DFT results

1. RbAgHfTe2S in P2_1/m, elements: metals: r2SCAN+rVV10 minimum swap energy ΔE_swap over pairs of unlike atoms 1.90 eV
2. RbZr4N5 in R-3m, (0001) facet: r2SCAN+rVV10 WF 2.5 eV
3. Ba5SiB2N6 in Imm2: r2SCAN+rVV10 calculated band gap 1.3 eV
4. Ba2Sn3O8 in C2/m: DD-r2SCANH with spin-orbit coupling calculated band gap 5.2 eV
5. Ba15PbThSn15O48 in P1: B3LYP volume 15 Å^3/atom
6. Pt2Zn in P2/m, (100) surface: r2SCAN meta-GGA surface energy 1.6 J/m2
7. Ba6Al2Te3O18 in Immm: r2SCAN meta-GGA magnetic moment per atom 0.0 Bohr magnetons per atom
8. LiZr2N3 in C2/c: r2SCAN meta-GGA ΔEf -1.7 eV/atom
9. La5Si4 in P6/mmm, compare: mixture: DFT-LDA LDA-calculated energy gap 0.00 eV
10. GeMoS2Cl4 in P312: r2SCAN+rVV10 magnetic moment per atom 0.0 Bohr magnetons per atom
11. Pr3CBr5 in C2/m: r2SCAN+rVV10 shear modulus 15 GPa, elastic modulus 39 GPa
12. HfGe2O6 in Pbcn: G₀W₀@r2SCAN (with r2SCAN's spin-orbit coupling added) calculated lowest direct G₀W₀ quasiparticle gap including SOC 5.44 eV, calculated offset of the smallest direct gap above the band gap in G0W0 with SOC 0.00 eV
13. V2IrB2 in Pnnm: r2SCAN meta-GGA volume 10 Å^3/atom
14. Mg2BeGa4Al2Te12 in C2: r2SCAN meta-GGA ΔEf -0.6 eV/atom
15. Y2Sc3Ru4 in I4/mmm: r2SCAN meta-GGA volume 19 Å^3/atom
16. Y2NiSi3Se in Cmcm: r2SCAN meta-GGA volume 19 Å^3/atom
17. Ga2AlS4 in P6_3/mmc, spin polarisation off: r2SCAN+rVV10 ρ 3.43 g/cm3, cohesive energy per atom 4.11 eV/atom
18. LaPd2 in Cmcm: r2SCAN meta-GGA ρ 9.18 g/cm3, energy relative to competing phases 22 meV/atom, cohesive energy per atom 4.88 eV/atom, electronic density of states at the Fermi level N(EF) 0.43 per eV per atom
19. Co4SiP3 in Pm, (011) facet: r2SCAN meta-GGA (remark: on the SiP side of (011), next to Co and Si) energy of dissociatively adsorbed H2 with adjacent fragments, using the r²SCAN functional -0.76 eV
20. Tl3Ru4O14 in C2: r2SCAN meta-GGA shear modulus 78 GPa, elastic modulus 198 GPa
21. CaSnSiO5 in C2/c: r2SCAN+rVV10 ΔEf -2.8 eV/atom
22. Sr2Si5N8 in Pmn2_1: PBEsol ΔSCF, scaled to measurement estimated energy of the first Ce³⁺ 4f–5d absorption band 2.90 eV
23. VRuPd in P4/nmm: r2SCAN meta-GGA magnetic moment per atom 0.0 Bohr magnetons per atom
24. Cd2O(O2) in P21/c: G0W0 with spin-orbit coupling calculated band gap 2.0 eV
25. Cd4ZnSe5 in R3m: HSE06 hybrid DFT calculated band gap 1.6 eV
26. Li6SrCa3P2N8 in P-3m1: PBEsol ΔSCF, scaled to measurement (remark: in a strongly distorted host) estimated energy of the first Ce³⁺ 4f–5d absorption band 1.41 eV
27. LaTiN2 in Pmmn, (101) surface: r2SCAN meta-GGA WF 2.6 eV
28. NaY6Zr2N9 in P-6m2: HSE06 hybrid DFT calculated band gap 1.4 eV
29. K4SnSe4 in Pnma, (010) facet: r2SCAN meta-GGA surface energy 0.3 J/m2
30. CdSiTe3 in R-3: r2SCAN+rVV10 ΔEf -0.2 eV/atom
31. Mg2ZnO3 in I4/mmm: r2SCAN meta-GGA (remark: or more) effective hole mass mh* along the direction of largest mass 50 mₑ
32. LiRhAl2 in Cmme: r2SCAN meta-GGA K0 127 GPa